DFT results

orthorhombic HfNb2C in Cmmm, no. 65
functional: MACE-MPA-0 (machine-learned potential)
heat of formation: -0.4 eV atom⁻¹

tetragonal RuNi2Si3 in P4/mmm, no. 123
functional: PBEsol
frequency of the lowest Γ-point optical mode (negative values denote imaginary frequencies): 97.88 1/cm

rhombohedral Ba2OsBiO6 in R-3, no. 148, +0.75% strain applied along the [1-100] axis
functional: SOGGA
remark: not the ground state
magnetic moment: 0.3 Bohr magnetons per atom

orthorhombic SrMn2NAs in Cmcm, no. 63
functional: HSE06
remark: doubtful: it relaxed to a cell whose proportions differ from the given one's by over 8%
computed lowest direct band-gap energy E_dir: 1.844 eV
hole effective mass (harmonic mean over directions): 0.465 mₑ
maximum atom-resolved spin moment: 3.793 Bohr magnetons

tetragonal PtB in I4_1/amd, no. 141
functional: r2SCAN
density of states N(E) averaged over approximately EF ± 0.2 eV: 0.442 states/eV per atom

orthorhombic ordered Zr0.5Ti0.5SiO4 in C222, no. 21
functional: PBEsol
computed Eg: 2.4 eV

orthorhombic Ca2PtO4 in Pbam, no. 55
functional: PBEsol
remark: doubtful
hole effective mass (harmonic mean over directions): 1.991 mₑ

tetragonal CaZnPtGe2 in I-4m2, no. 119
functional: r2SCAN
density of states N(E) averaged over approximately EF ± 0.2 eV: 0.311 states/eV per atom
direction-averaged ωp: 4.944 eV
bare in-plane plasma frequency ωp,ab: 4.931 eV
ωp ∥ c: 4.970 eV
direction-averaged resistivity scaling figure of merit (ρ0λ): 15.85 10⁻¹⁶ Ω m²
in-plane ρλ product: 16.37 10⁻¹⁶ Ω m²

rhombohedral ordered Sn0.1Si0.4Ge0.5 in R3m, no. 160
functional: HSE06
V/N: 23 Å^3/atom

cubic Ba2TiPtO6 in Fm-3m, no. 225
functional: PBEsol
V/N: 13 Å^3/atom

orthorhombic NbSi2 in Cmcm, no. 63
functional: r2SCAN
V/N: 15 Å^3/atom
expt.: NbSi2 (P6222): volume = 14.60 Å³/atom (diffraction)

zinc-blende ZnS in F-43m, +1% biaxial strain in the (110) plane
functional: HSE06
computed Eg: 3.3 eV
expt.: unstrained ZnS (β, zincblende, F-43m): band gap = 3.84 eV

monoclinic ZnCdAs2O7 in Cc, no. 9
functional: r2SCAN+rVV10
hole effective mass (harmonic mean over directions): 1.544 mₑ

Ba2TaSnO6 in P4/mmm, at 8 GPa
functional: PBEsol
computed Eg: 0.0 eV

cubic AgSn2 in Fm-3m, no. 225, (111) biaxial strain, ε = -1.6%
functional: WC
density of states N(E) averaged over approximately EF ± 0.2 eV: 0.457 states/eV per atom

L12-ordered Ni3Co, (001) biaxial strain, ε = +0.8%
functional: PBEsol
V/N: 10 Å^3/atom

tetragonal ordered SrScIn0.25Ga0.75 in I4mm, no. 107
functional: PBEsol
heat of formation: -0.4 eV atom⁻¹

monoclinic Ba4RhAsCl2 in P2/m, no. 10
functional: r2SCAN+D3(BJ)
me*: 0.52 mₑ

triclinic Ag2ScGaSSe3 in P1, no. 1
functional: r2SCAN
heat of formation: -0.9 eV atom⁻¹

monoclinic SrPbSe2 in C2/m, no. 12, fixed SrSnSe2 cell
functional: PBEsol
remark: without LO-TO splitting
highest-frequency Γ mode without LO–TO splitting: 163 1/cm

monoclinic ordered SrPtSi1.5Ge1.5 in C2, no. 5
functional: r2SCAN
average bond length from Ge to its 4 closest atoms: 2.605 Å
average bond length from Si to its 4 closest atoms: 2.526 Å

orthorhombic Zr3Co6Al2In in Immm, no. 71
functional: LDA
magnetic moment: 0.2 Bohr magnetons per atom

monoclinic RbSbO2 in C2/c, no. 15
functional: HSE06
remark: doubtful: two programs disagree under PBEsol
lattice parameter b: 9.365 Å

tetragonal BeZn3S4 in I-42m, no. 121
functional: PBEsol
remark: without LO-TO splitting
highest-frequency Γ mode without LO–TO splitting: 531 1/cm

CuGaC4PN3 in R3m
functional: r2SCAN+D3(BJ)-ATM
V/N: 21 Å^3/atom

hexagonal ScHf2B6 in P6/mmm, no. 191
functional: PET-OMAD-S (machine-learned potential)
C44: 206.4 GPa
Hill-averaged Poisson ratio: 0.135
longitudinal sound velocity vl (polycrystalline): 7.400 km s⁻¹
polycrystalline transverse sound velocity: 4.806 km s⁻¹
Debye temperature ΘD from the average sound velocity: 734.5 K

trigonal NaTlS in P3m1, no. 156
functional: LDA
V/N: 25 Å^3/atom

tetragonal ordered Ta0.25Nb0.75Cr2 in P-4m2, no. 115
functional: PBEsol
computed Eg: 0.0 eV

trigonal ordered In0.75Al0.25P0.5As0.5 in P3m1, no. 156, -3% strain applied along the [1-100] axis
functional: HSE06
computed Eg: 1.0 eV

orthorhombic KNa2MgH5 in Immm, no. 71
functional: r2SCAN+D4
hole effective mass (harmonic mean over directions): 1.060 mₑ

trigonal SnSi6C in P3m1, no. 156
functional: PET-MAD-S 1.6 (machine-learned potential)
frequency of the lowest Γ-point optical mode (negative values denote imaginary frequencies): 65.83 1/cm

orthorhombic LaPdAs in Cmcm, no. 63
functional: PET-OMat-S (machine-learned potential)
V/N: 23 Å^3/atom